crystal, space group, system, experiment, functional, remark, calculated band gap [eV]
GaTe (gallium telluride), -, freestanding sheet, -, GGA-PBEsol, -, 1.52
chalcopyrite magnesium silicon phosphide, I-42d, -0.8% strain applied along the [001] axis, "unstrained MgSiP2 (chalcopyrite, I-42d): band gap = 2.03 eV (298 K, pseudodirect, E perpendicular to c, photoconductivity)", HSE06@PBE, -, 1.89
ZrTi7N4, Amm2, -, -, GGA-PBEsol, -, 0.00
AsSbSeTe2, -, freestanding sheet, -, GGA-PBE, -, 0.68
ordered Mg0.5Zn0.5O, Pmc21, constrained to the CdZnO2 lattice, "Mg0.5Zn0.5O (alloy, P63mc): band gap = 4.5 eV (film)", HSEsol, -, 3.06
low quartz (silica), -, +2% biaxial (0001) strain at constant perpendicular cell length, "unstrained SiO2 (quartz, P3121): band gap = 9.0 eV (approximate)", HSE06@PBE, -, 7.56
pyrite-type palladium diselenide, -, "(111) biaxial strain, ε = -0.8%", "unstrained PdSe2 (layered pentagonal, Pbca): band gap = 0.5 eV (optical transmission and reflection)", GGA-PBE, -, 0.00
Hf2Pb3C3Sn2, R3m, 6 GPa, -, GGA-PBE, -, 0.00
LuGaAl2O6, R3, -, -, HSE, -, 5.43
CaAl2Si2, P-3m1, -, "band gap = 0 eV (CaAl2Si2 type, a metal, no gap)", GGA-PBEsol, -, 0.00
Fe4CoPtNi4, Pm, -, -, GGA-PBE, -, 0.00
GaN (gallium nitride), -, -1% strain applied along the [1-100] axis, "unstrained GaN (wurtzite, P63mc): band gap = 3.39 eV (298 K)", GW (G₀W₀@PBE), -, 2.53
GaTaC2, P63mc, constrained to the GaVC2 lattice, -, revPBE, -, 0.46
ordered AlTe0.25Se0.5S0.25, P3m1, "(0001) biaxial strain, ε = +1.5%", -, PBE0, -, 2.29
ordered InP0.5As0.5, R3m, -, -, r²SCAN, -, 0.27
Pd5Ge2, R-3m, constrained to the Cu5Ge2 lattice, -, GGA-PBEsol, -, 0.00
ordered CoS0.5Se0.5, P-4m2, -, -, DFT-LDA, -, 0.00
ordered In0.5Ga0.5S0.5Se0.5, -, "freestanding sheet, uniaxially strained in-plane by +1.2%, normal to a shortest lattice vector", -, HSE06@PBE, -, 2.07
Fe3Co4Pt, Cmmm, -, -, PW91, -, 0.00
V2MoO8, -, "freestanding sheet, uniaxial Δa/a0 = +1%, with a the shortest lattice vector", -, rSCAN, -, 1.53
ordered Sn0.5Si0.5O2, P2, -, -, GGA-PBEsol, -, 2.16
TaZrSe3Te, P3m1, on the lattice of TaMoSe3Te, -, rev-vdW-DF2, -, 0.00
ordered Si0.5Ge0.5, Pm, -3% strain applied along the [001] axis, "Si0.5Ge0.5 (alloy, amorphous): optical gap = 1.43 eV (film, hydrogenated a-Si,Ge:H, about 50 at.% Ge, magnetron sputtered, Tauc plot)", HSEsol, "doubtful: the step to a band edge, which was taken from another method's bands, may not hold here", 0.62
ZrPtP2Cl2, Pm, "+1% strain along the [100] axis, no transverse cell relaxation", -, PBE+D3(BJ), -, 0.15
ordered GaSe0.5S0.5, P3m1, "+2% strain along the [1-100] axis, no transverse cell relaxation", -, HSE06@PBE, -, 1.66
CLYC (CLYC), -, -, band gap = 7.5 eV (estimate from optical spectroscopy), GGA-PBE, -, 4.95
TaMoS2Se2, P-6m2, -, -, LAK, -, 0.00
In3P2As, Pmm2, -, -, PBE0, -, 1.65
HgZnC2O6, R-3, -, -, GGA-PBE, -, 1.67
InGaN2, Cm, -1.5% uniaxial strain along [100], "In0.5Ga0.5N (alloy, wurtzite, P63mc): band gap = 1.75 eV (film, 295 K, optical absorption)", HSE06@PBE, -, 1.27
NbSi, Cmmm, -, -, AM05, -, 0.00
Pb2Bi2Se5, P-3m1, -, -, GW (G₀W₀@PBE), -, 0.60